formula & space group & case & theory & remark & result & measured \\
\hline
ScFe5 & P6/mmm & +3% shear strain between [1-100] and [11-20] & r²SCAN & - & mean distance to the nearest neighbour 2.500 Å; shortest distance from Fe to its first shell of neighbours 2.434 Å; longest distance from Fe to its first shell of neighbours 2.498 Å & - \\
Cu$_{5}$AgP & P4/mmm, #123 & - & optB88-vdW & - & density of states within about 0.2 eV of the Fermi level 0.336 states/eV per atom & - \\
BaAlO$_{3}$ & Pm$\bar{3}$m, #221 & - & MACE-MPA-0 (machine-learned potential) & - & formation energy -2.66 eV per atom & - \\
CaLaGdCu6 & P63/mmc & - & GGA-PBEsol & - & bulk modulus 73 GPa & - \\
Lu$_{4}$ScIn$_{5}$ & P4/mmm, #123 & - & MS-B86bl & doubtful: it includes the strain energy of another functional's geometry & formation energy -0.46 eV per atom & - \\
Nb$_{8}$In & I4/mmm, #139 & - & HSE & without LO-TO splitting & highest zone-center phonon frequency 247 cm⁻¹ & - \\
HfNiC$_{2}$ & P4/nmm, #129 & - & HSE & - & bulk modulus 250 GPa & - \\
Cr$_{3}$Rh$_{13}$ & Amm2, #38 & at 4 GPa & mBEEF & - & density of states within about 0.4 eV of the Fermi level 1.000 states/eV per atom; spin polarisation near the Fermi level 12.32 % & - \\
1T''-NbTe$_{2}$ & - & -0.5% biaxial strain in the (100) plane & r²SCAN & - & volume 27.4 Å³ per atom & unstrained NbTe2 (C2/m): volume 26.20 Å³/atom (diffraction) \\
Ne & Im$\bar{3}$m, #229 & - & GLLB-SC & - & mean electron effective mass 0.82 electron masses & Ne (solid, Fm-3m): electron mass 0.5 m_e (from Wannier series of CH3I impurity, impurity exciton spectra) \\
PdAu4Ag3 & I4/mmm & +1.2% biaxial strain in the (001) plane & EAM (force field) & - & energy relative to the unstrained cell 1.507 meV/atom; mean in-plane stress, positive in tension 1.171 GPa & - \\
C5H10N2Te2 & C2/c & at 6 GPa & rVV10 & - & hole mass (harmonic mean over directions) 0.761 m_e & - \\